According to MACE-MPA-0 (machine-learned potential), Ta2WSiC4 (P3m1) ((0001)-plane biaxial strain: -0.8%) has a V/N of 12.7 Å^3/atom. At the PBEsol level, LiSrTlCl6 (P312) shows a V/N of 26.3 Å^3/atom. At the AM05 level, Ti3InN (Pm-3m) (+4.5% uniaxial strain along [001]) shows a V/N of 14.4 Å^3/atom. At the PBEsol level, In3AlAs2Sb2 (Cmm2) (-1% [010] uniaxial strain) shows a V/N of 29.7 Å^3/atom. At the HISS level, Au3AlGa2O6 (C2/m) shows a V/N of 11.6 Å^3/atom. At the HSE06 level, CrHfWN3 (P3m1) shows a V/N of 9.9 Å^3/atom. According to PET-OMat-S (machine-learned potential), ordered Cd0.5Zn0.5S (P-4m2) has a V/N of 23.0 Å^3/atom. According to BEEF-vdW, Cu3Au-type PtCu3 has a V/N of 13.3 Å^3/atom. According to HSE06, Ta2NbRu (P4/mmm) ((100)-plane biaxial strain: -1.5%) has a V/N of 16.3 Å^3/atom. At the PBEsol level, PbSi7C8 (F-43m) shows a V/N of 11.2 Å^3/atom. At the BEEF-vdW level, Sr3CaZn2 (P4/mmm) shows a V/N of 36.7 Å^3/atom. According to PET-MAD-S 1.6+D3(BJ) (machine-learned potential), AlBAs2 (R3m) ((0001)-plane biaxial strain: -2%) has a V/N of 17.4 Å^3/atom. According to PBEsol, ordered Si0.5Sn0.5 (Iba2) has a V/N of 24.1 Å^3/atom. At the rVV10 level, Mg2ScGe (P4/mmm) shows a V/N of 19.7 Å^3/atom. According to TM, M-YTaO4 has a V/N of 12.3 Å^3/atom. Experimentally, YTaO4 (P2/c) has a volume of 12.25 Å³/atom (diffraction). According to PBEsol, Ga2Al2As3Sb (C2) ((001)-plane biaxial strain: -3%) has a V/N of 23.3 Å^3/atom. According to r2SCAN, Na2TaBiO6 (R3) has a V/N of 12.4 Å^3/atom. According to PBEsol, A15 Cr3Pt (Pm-3n) (at 4.5 GPa) has a V/N of 12.1 Å^3/atom. Experiment gives Cr3Pt (Pm-3n) at ambient pressure a volume of 13.03 Å³/atom (diffraction). According to SCAN+rVV10, Mg2SiO4 (Fd-3m) has a V/N of 9.2 Å^3/atom. When Mg2SiO4 (Fd-3m) is measured, the volume is 9.36 Å³/atom (diffraction). According to LDA, cubic Si3N4 has a V/N of 8.2 Å^3/atom. Measurements on Si3N4 (P63/m) find a volume of 10.39 Å³/atom (150 K, diffraction). At the r2SCAN level, Ca3N2 (P-3m1) shows a V/N of 17.1 Å^3/atom. According to r2SCAN, CsRb3Sr2Ca2As4 (Fmm2) has a V/N of 37.9 Å^3/atom. According to PBEsol, K2PbSTe (P2_1/m) has a V/N of 38.0 Å^3/atom. According to PBEsol, Mg2ZnO3 (Immm) has a V/N of 9.5 Å^3/atom. At the LAK level, HfNb2C3 (P-3m1) shows a V/N of 12.0 Å^3/atom. At the PET-OMAD-S (machine-learned potential) level, CdZn3SeTe3 (Amm2) shows a V/N of 28.0 Å^3/atom. At the PBEsol level, Cs2Pt3Se4 (Fmmm) shows a V/N of 28.8 Å^3/atom. According to PBEsol, Ga2Al5P4Sb3 (R3m) has a V/N of 23.8 Å^3/atom. At the PBEsol level, Na2LaBiTeS3 (Pm) shows a V/N of 26.2 Å^3/atom. At the r2SCAN level, CuAgGeS2Te (Cm) (+1.5% biaxial strain in the (010) plane) shows a V/N of 23.4 Å^3/atom. According to HSE06, IrRh2Te3S6 (C2/m) has a V/N of 21.0 Å^3/atom. At the r2SCAN+SOC level, LaAuSe2 (Pnnm) ((010)-plane biaxial strain: -1.5%) shows a V/N of 28.4 Å^3/atom.